| Compound | Symmetry | System | Functional | Remark | Result | observed |
|---|---|---|---|---|---|---|
| Li2GeO3 | Cmc2_1, orthorhombic | under biaxial strain of +1% in the (010) plane | PBE | - | maximum first-shell bond length around oxygen 1.978 Å; strain component in the direction normal to (010) -0.683 % | - |
| ordered Al0.5Ga0.5P | Pmm2, orthorhombic | - | SevenNet-l3i5 (machine-learned potential) | - | volume per atom 20.8 Å³/atom | - |
| HfC | Fm-3m, cubic | at the lattice parameters of TaC | optB88-vdW | - | Poisson's ratio from the Hill-averaged bulk and shear moduli 0.233; polycrystalline P-wave velocity 7.009 km/s; transverse wave speed c_T in a polycrystalline solid 4.138 km/s; elastic Debye temperature θ_D 610.8 K | unstrained HfC (NaCl type, Fm-3m): Debye temperature 461 K (298 K, diffraction, X-ray Debye-Waller factors); unstrained HfC (rock salt, Fm-3m): Poisson's ratio 0.17 |
| HfZrN2 | P4/mmm | +0.8% biaxial strain in the (001) plane | PBE | - | lowest q = 0 optical phonon frequency ν_opt (minus sign if imaginary) 166.5 1/cm | - |
| ZnMn3Te4 | P-3m1, trigonal | - | PET-OMat-S (machine-learned potential) | - | formation energy -0.13 eV per atom | - |
| ZrPdSn | F-43m, cubic | - | GW (G₀W₀@PBE) | - | calculated lowest direct bandgap 1.573 eV | - |
| cubic BaZrO3 | Pm-3m, cubic | uniaxial strain ε = -1% along [111] | PBE | - | volume per atom 15.1 Å³/atom | unstrained BaZrO3 (Pm-3m): volume 14.73 Å³/atom (diffraction) |
| SrSc2HfO6 | P4/mmm, tetragonal | under 3 GPa | BLYP | - | volume per atom 13.0 Å³/atom | - |
| TaNb2Ru9 | P-3m1, trigonal | under biaxial strain of -0.8% in the (10-10) plane | PBEsol | - | lattice parameter c 6.620 Å; ρ_calc 12.49 g/cc; mean nearest-neighbour distance 2.701 Å; distance from niobium to the closest atom in its first coordination shell 2.701 Å; maximum first-shell bond length around niobium 2.730 Å; strain component in the direction normal to (10-10) 0.611 % | - |
| ordered Ga0.5Sc0.5N | P3m1, trigonal | at the lattice parameters of GaAlN2 | HSE06 | - | calculated lowest direct bandgap 4.540 eV | - |
| ordered GeS0.5Se0.25Te0.25 | Pm, monoclinic | - | optB86b-vdW | - | volume per atom 23.5 Å³/atom | - |
| AlGaZnO4 | Imma, orthorhombic | - | SevenNet-0 (machine-learned potential) | - | formation energy -2.23 eV per atom | - |
| LiCaMg2 | P4/mmm, tetragonal | - | PBE | - | lowest q = 0 optical phonon frequency ν_opt (minus sign if imaginary) 143.2 1/cm | - |
| GeZrO4 | Pmmn | - | MACE-MPA-0 (machine-learned potential) | doubtful: it relaxed to a cell whose proportions differ from the given one's by over 8% | lowest q = 0 optical phonon frequency ν_opt (minus sign if imaginary) -132.3 1/cm | - |
| CSi3 | P3m1, trigonal | - | Tersoff (force field) | - | lowest q = 0 optical phonon frequency ν_opt (minus sign if imaginary) 201.2 1/cm | - |
| W4MoN5 | P-6m2 | +1% uniaxial strain along [0001] | r²SCAN | - | volume per atom 10.3 Å³/atom | - |
| Na4HgCrO5 | Cmcm, orthorhombic | - | PBE+U | - | a-axis length 9.859 Å; b 5.788 Å; lattice parameter c 11.02 Å | - |
| 4H-SiC | - | under biaxial strain of -1.5% in the (0001) plane | PET-OMAD-S+D3(BJ) (machine-learned potential) | - | energy difference ΔE with respect to the unstrained lattice 8.686 meV/atom; average in-plane stress (tensile positive) -9.325 GPa | - |
| ThO2 | Fm-3m, cubic | under biaxial strain of +2% in the (001) plane | r²SCAN | - | hole effective mass (harmonic mean over directions) 1.284 m_0; energy difference ΔE with respect to the unstrained lattice 14.85 meV/atom; average in-plane stress (tensile positive) 7.952 GPa | - |
| SbBa3 | Fm-3m, cubic | - | PBE | - | density of states N(E) averaged over approximately E_F ± 0.2 eV 1.515 states/eV per atom; mean carrier speed at the Fermi energy 3.217 10⁵ m/s; C11 7.55 GPa; C12 19.24 GPa; C44 7.53 GPa | - |
| SrPbTi2O6 | I-42m, tetragonal | under biaxial strain of -0.5% in the (001) plane | PET-OMAD-S (machine-learned potential) | - | energy difference ΔE with respect to the unstrained lattice 0.595 meV/atom; average in-plane stress (tensile positive) -1.593 GPa | - |
| SnC | P6_3mc, hexagonal | - | PBE | doubtful: it includes the strain energy of another functional's geometry | formation energy 0.76 eV per atom | - |
| ordered Sn0.5GeSi1.5N4 | Pm, monoclinic | uniaxial strain ε = -1% along [100] | PBEsol | - | a-axis length 7.850 Å; b 3.047 Å; lattice parameter c 7.995 Å; ρ_calc 4.565 g/cc; mean nearest-neighbour distance 1.775 Å; distance from tin to the closest atom in its first coordination shell 1.954 Å | - |
| LiGaO2 | Pna21 | +1% biaxial strain in the (010) plane | PBE | - | volume per atom 11.3 Å³/atom | unstrained LiGaO2 (Pna21): volume 10.75 Å³/atom (diffraction) |
| CoZn | P-6m2, hexagonal | under biaxial strain of +2.25% in the (0001) plane | CHGNet 0.3.0 (machine-learned potential) | - | volume per atom 12.7 Å³/atom | - |
| Ga3AlSb3As | Amm2 | -1.2% biaxial strain in the (001) plane | CHGNet 0.3.0 (machine-learned potential) | - | volume per atom 27.9 Å³/atom | - |
| GaAl2N3 | P3m1, trigonal | under +3% shear between [11-20] and [1-100] | PBEsol+D3 | doubtful | electron effective mass 0.37 m_0 | - |
| Pd3P2S8 | P-3m1 | - | PBE0@PBE | - | calculated lowest direct bandgap 3.457 eV | - |
| ordered W0.5Mo0.5Se2 | - | 2D sheet | PBEsol | - | EA 3.81 eV | - |
| CsCl-type NiGa | - | - | PET-OMat-S (machine-learned potential) | - | volume per atom 12.4 Å³/atom | volume 12.02 Å³/atom (diffraction) |
| MoC | P3m1 | - | LDA | - | density of states N(E) averaged over approximately E_F ± 0.4 eV 0.442 states/eV per atom | - |
| CaF2 | Fm-3m, cubic | under biaxial strain of +2.4% in the (001) plane, other dimensions fixed | PET-OMat-S+D3(BJ) (machine-learned potential) | - | energy difference ΔE with respect to the unstrained lattice 9.504 meV/atom; average in-plane stress (tensile positive) 4.392 GPa | - |